DFT results

ordered Hf0.5Ti0.5O2 in P2/c, #13
functional: DFT-PBEsol
formation energy: -3.37 eV/atom
experimental value: HfTiO4 (orthorhombic alpha-PbO2 type, disordered, Pbcn): formation enthalpy = -2034 kJ/mol, or -3.513 eV/atom (powder, 298 K, oxide-melt solution calorimetry with tabulated oxide enthalpies)

ZrSnSi2O8 in Cm, #8
functional: DFT-r2SCAN
remark: doubtful: it includes the strain energy of another functional's geometry
formation energy: -2.72 eV/atom

YCI in C2/m, #12
functional: RPBE
remark: doubtful: it includes the strain energy of another functional's geometry
formation energy: -0.92 eV/atom

NiAl2 in P21/m
functional: PET-OMat-S (machine-learned potential)
formation energy: -0.32 eV/atom

Sn2ZrPtS8, sheet
functional: RPBE
remark: doubtful: it includes the strain energy of another functional's geometry
formation energy: -0.57 eV/atom

BiOBr in Pnma, #62
functional: DFT (LDA)
remark: doubtful: it includes the strain energy of another functional's geometry
formation energy: -1.36 eV/atom
experimental value: BiOBr (P4/nmm): formation enthalpy = -297 kJ/mol

FePtSi2 in P2_1, #4
functional: PET-OMat-S (machine-learned potential)
formation energy: -0.43 eV/atom

wurtzite ZnO in P63mc
functional: DFT-PBEsol
formation energy: -1.49 eV/atom
experimental value: formation enthalpy = -350.6 kJ/mol (298 K, Kubaschewski thermochemical tables)